Computed values

With DFT-r2SCAN, we obtain for cubic NaBaNbBiO6 (space group F-43m) a lattice constant a of 8.370 Å, a density of 6.322 g/cm³, a mean distance to the nearest neighbour of 2.199 Å, a shortest distance from Ba to its first shell of neighbours of 2.961 Å and a longest distance from Ba to its first shell of neighbours of 2.961 Å.

With DFT (LDA), we obtain for Mn2FeSi (space group Fm-3m) (remark: not the ground state) a net moment of 0.54 μB/atom.

Calculations on monoclinic In6As5Sb (space group Cm) with DFT-PBE yield a theoretical band gap of 0.00 eV.

With DFT (LDA), we obtain for rhombohedral TiRuO3 (space group R-3) (remark: doubtful: it includes the strain energy of another functional's geometry) an energy relative to the R3c structure of 154.1 meV/atom.

Calculations on lanarkite (Pb2SO5) with DFT-r2SCAN yield a volume of 15.7 Å³/atom. Experimentally, it has a volume of 15.61 Å³/atom (diffraction).

Calculations on tetragonal V2CN (space group P4/mmm) ((110) in-plane biaxial strain of -2.4%, no out-of-plane cell relaxation) with DFT (LDA) (remark: without LO-TO splitting) yield a top optical phonon of 712 cm-1.

With DFT-PBE, we obtain for Co2Cu2Al (space group I4/mmm) a density of states within about 0.2 eV of the Fermi level of 0.983 states/eV per atom, a spin polarisation near the Fermi level of -62.36 % and a largest spin moment on one atom of 0.694 μB.

With rVV10, we obtain for trigonal ScGe2SbSe5 (space group P3m1) (remark: doubtful) a mean electron mass of 0.54 m_e.

Calculations on an ultrathin sheet of Al2Se2Te with revPBE (remark: doubtful) yield a work function of 4.60 eV.

Calculations on monoclinic Hf2ZrTiN4 (space group Cm) ((001) in-plane biaxial strain of +1.6%, no out-of-plane cell relaxation) with PET-OMat-S (machine-learned potential) yield an energy relative to the unstrained cell of 10.05 meV/atom and a mean in-plane stress, positive in tension of 8.585 GPa.

With DFT (LDA), we obtain for tetragonal CdTeMoO6 (space group P-421m) (-3% (001) biaxial strain) a theoretical band gap of 2.86 eV. Experiment gives unstrained CdTeMoO6 (tetragonal, P-421m) a band gap of 3.59 eV.

Calculations on rhombohedral Ni3CoN (space group R3m) with DFT (LDA) yield a density of states within about 0.2 eV of the Fermi level of 1.084 states/eV per atom, a spin polarisation near the Fermi level of -14.93 % and a largest spin moment on one atom of 0.271 μB.

With PBE+U, we obtain for rhombohedral NaTi2Cr6O13 (space group R-3) a volume of 11.4 Å³/atom.

Calculations on AlInN2 (space group R-3m) with HSE06@PBE yield a theoretical band gap of 3.26 eV. When Al0.5In0.5N (alloy, wurtzite, P63mc) is measured, the optical gap is 2.56 eV (film, sputtered on sapphire, degenerate n-type 10^20-10^21 cm-3, Burstein-Moss shifted).

Calculations on monoclinic Sn3SeTe2 (space group C2/m) (under uniaxial strain of +0.8% in the [010] direction) with DFT-r2SCAN yield a longest distance from Sn to its first shell of neighbours of 3.214 Å and a mean transverse strain of -0.230 %.

Calculations on HfSi3O8 (space group C2/m) with HSE06@PBE yield a theoretical band gap of 5.43 eV.

With DFT-PBE, we obtain for monoclinic Fe2WMoO8 (space group P2) (-1.6% (010) biaxial strain) a net moment of 0.67 μB/atom.

Calculations on rutile-type ZrO2 (space group P42/mnm) (constrained to the SnO2 lattice) with DFT-PBEsol yield a theoretical band gap of 3.54 eV. Experimentally, unstrained ZrO2 (phase not stated) has a band gap of 5.8 eV.

With MACE-MPA-0 (machine-learned potential), we obtain for cubic LaGeAlTiO6 (space group F-43m) a volume of 11.3 Å³/atom.

Calculations on tetragonal RuNiCuAl (space group P4mm) with DFT-PBEsol yield an energy of formation of -0.19 eV/atom.

Calculations on monoclinic MgSiO3 (space group C2/m) (under uniaxial strain of +2.25% in the [010] direction) with r²SCAN+D3(BJ)-ATM yield a mean electron mass of 0.45 m_e.

With MACE-MPA-0 (machine-learned potential), we obtain for trigonal Na2ZrWCl6 (space group P-3m1) (remark: doubtful: it relaxed to a cell whose proportions differ from the given one's by over 8%) an energy of formation of -1.17 eV/atom.

Calculations on trigonal GeBi3SbTe7 (space group P3m1) with DFT-PBEsol yield a theoretical smallest direct gap of 0.326 eV.

Calculations on trigonal Ba3Ga3Si2TaO14 (space group P321) with HSE06@PBE yield a theoretical smallest direct gap of 5.878 eV.

Calculations on trigonal Ba2TiNbS6 (space group P-3m1) (-2.4% [1-100] uniaxial strain, lateral dimensions fixed) with DFT-PBEsol yield a mean distance to the nearest neighbour of 2.602 Å, a shortest distance from Ba to its first shell of neighbours of 3.306 Å and a longest distance from Ba to its first shell of neighbours of 3.420 Å.

With DFT-PBEsol, we obtain for LiMnSb2 (space group P4/nmm) a volume of 21.1 Å³/atom.

Calculations on tetragonal TeSO6 (space group I4/mmm) (7.5 GPa) with DFT-PBE (remark: doubtful) yield a density of states within about 0.4 eV of the Fermi level of 0.316 states/eV per atom.

With DFT (LDA), we obtain for tetragonal PbGe3 (space group P-4m2) a density of states within about 0.2 eV of the Fermi level of 0.120 states/eV per atom.

Calculations on monoclinic InGaAlN3 (space group Cm) (+1.2% (010) biaxial strain) with PET-OMat-S (machine-learned potential) yield an energy relative to the unstrained cell of 3.785 meV/atom and a mean in-plane stress, positive in tension of 3.858 GPa.

With DFT-PBE, we obtain for cubic AuNi2Sn (space group Fm-3m) an energy of formation of -0.13 eV/atom.

Calculations on rock-salt NbC (space group Fm-3m) with DFT-PBEsol (remark: without LO-TO splitting) yield a top optical phonon of 545 cm-1. In the lab, it shows a zone-centre TO phonon of 17 THz (zone-centre optical mode, TO and LO not distinguished).

Calculations on rhombohedral Co3PdSi4 (space group R3) with PET-OMat-S (machine-learned potential) yield a shear modulus (Hill average) of 82.43 GPa, a Young's modulus (Hill average) of 217.3 GPa, an elastic constant C11 of 310.6 GPa, an elastic constant C12 of 141.0 GPa, an elastic constant C13 of 139.9 GPa and an elastic constant C33 of 331.2 GPa.